Computed values

With GFN1-xTB (tight binding), we obtain for AlB5N3P3 (C2) a cell volume per atom of 15 A^3/atom.

With GGA-PBE, we obtain for Ge2SiN4 (I-42d) (-1.5% axial strain in the [100] direction) a cell volume per atom of 11 A^3/atom.

With SCAN, we obtain for HgCdSSe (R3m) a cell volume per atom of 27 A^3/atom.

With DFT-LDA, we obtain for NaZnO4 (P2/m) (+1.5% uniaxial strain along [010]) a cell volume per atom of 10 A^3/atom.

With MACE-MPA-0 (machine-learned potential), we obtain for intermetallic Fe2Co2PtNi (P4mm) (-1.2% equibiaxial strain in (001)) a cell volume per atom of 12 A^3/atom.

With rev-vdW-DF2, we obtain for Pb2OS (P-4m2) a cell volume per atom of 23 A^3/atom.

Calculations on the zirconium vanadium telluride ZrVTe8 (P422) with GGA-PBEsol yield a cell volume per atom of 29 A^3/atom.

Calculations on HfTiCN (R3m) (-1.5% axial strain in the [0001] direction) with r2SCAN meta-GGA yield a cell volume per atom of 11 A^3/atom.

With rev-vdW-DF2, we obtain for Sn3GeO4 (C2/m) a cell volume per atom of 17 A^3/atom.

With GGA-PBEsol, we obtain for GeSe (P6_3mc) (external pressure of 2 GPa) a cell volume per atom of 26 A^3/atom. In experiments on GeSe (Pnma) at ambient pressure, the volume is 22.57 Å³/atom (diffraction).

Calculations on the cobalt nickel silicide CoNiSi4 (P4/mmm) (-1.5% equibiaxial strain in (001)) with GFN1-xTB (tight binding) yield a cell volume per atom of 14 A^3/atom.

Calculations on the molybdenum antimonide MoSb (P-6m2) with GGA-PBE yield a cell volume per atom of 20 A^3/atom.

With MACE-MPA-0 (machine-learned potential), we obtain for Mo3P (I-42m) a cell volume per atom of 14 A^3/atom. When Mo3P (I-42m) is measured, the volume is 14.46 Å³/atom (173 K, diffraction).

With PET-OMAD-S (machine-learned potential), we obtain for the yttrium iron cobalt boride Y2FeCo3B4 (C222) (+2.4% axial strain in the [001] direction) a cell volume per atom of 12 A^3/atom.

Calculations on ordered PbS0.5Te0.5 (P3m1) with PET-OMat-S (machine-learned potential) yield a cell volume per atom of 40 A^3/atom.

Calculations on Al2Zr6CO (C2/m) (+1.2% equibiaxial strain in (001)) with SevenNet-0 (machine-learned potential) yield a cell volume per atom of 18 A^3/atom.

Calculations on GeSi2 (Cm) (-0.8% axial strain in the [010] direction) with GFN1-xTB (tight binding) yield a cell volume per atom of 24 A^3/atom.

With PET-OMat-S (machine-learned potential), we obtain for ordered Ga0.25In0.75N (P-43m) a cell volume per atom of 15 A^3/atom.

Calculations on intermetallic Fe2PdMn (P3m1) (+2% equibiaxial strain in (0001)) with rVV10 (remark: not the ground state; doubtful) yield a cell volume per atom of 13 A^3/atom.

Calculations on ordered Cd0.5Hg0.5S (R3m) (-1.2% equibiaxial strain in (0001)) with Stillinger-Weber (force field) yield a cell volume per atom of 25 A^3/atom.

With SevenNet-l3i5 (machine-learned potential), we obtain for the neodymium nickel carbide NdNi3C (Pm-3m) (external pressure of 3 GPa) a cell volume per atom of 13 A^3/atom.

With GGA-PBEsol, we obtain for AlGa3PAs3 (R3m) a cell volume per atom of 22 A^3/atom.

Calculations on FePI (Pmn2_1) (-2% axial strain in the [010] direction) with revPBE yield a cell volume per atom of 19 A^3/atom.

With PET-OMAD-S (machine-learned potential), we obtain for orthorhombic SnAg3 (+1.5% equibiaxial strain in (001)) a cell volume per atom of 18 A^3/atom. In experiments on unstrained SnAg3 (Pmmn), the volume is 18.49 Å³/atom (diffraction).

With SevenNet-l3i5 (machine-learned potential), we obtain for the scandium aluminum oxide ScAlO3 (R-3c) a cell volume per atom of 10 A^3/atom. In the lab, ScAlO3 (Pnma) shows a volume of 9.30 Å³/atom (293 K, diffraction).

Calculations on the barium iridium oxide Ba2IrO4 (I4/mmm) with r2SCAN meta-GGA yield a cell volume per atom of 15 A^3/atom.

With SevenNet-l3i5 (machine-learned potential), we obtain for NbTaV4Ti2Si8 (Amm2) (-1.6% axial strain in the [100] direction) (remark: doubtful: it relaxed to a cell whose proportions differ from the given one's by over 8%) a cell volume per atom of 14 A^3/atom.

Calculations on Li3Cr2Zn3 (P4mm) (+1.5% biaxial strain in the (001) plane) with SevenNet-l3i5 (machine-learned potential) (remark: doubtful: it relaxed to a cell whose proportions differ from the given one's by over 8%) yield a cell volume per atom of 15 A^3/atom.

With GGA-PBEsol, we obtain for VSe (Cmcm) a cell volume per atom of 17 A^3/atom. Experiment gives VSe (P63/mmc) a volume of 16.59 Å³/atom (diffraction).

With PET-OMAD-S (machine-learned potential), we obtain for TiSO5 (Pnma) (-0.8% equibiaxial strain in (001)) a cell volume per atom of 14 A^3/atom. When unstrained TiSO5 (Pnma) is measured, the volume is 12.95 Å³/atom (298 K, diffraction).

With GGA-PBEsol, we obtain for ScInAl4N6 (Cm) a cell volume per atom of 12 A^3/atom.

With PET-OMAD-S+D3(BJ) (machine-learned potential), we obtain for 24R-SiC (R3m) (-1.2% uniaxial strain along [1-100]) a cell volume per atom of 10 A^3/atom. When unstrained SiC (24-layer polytype, R3m) is measured, the volume is 10.37 Å³/atom (diffraction).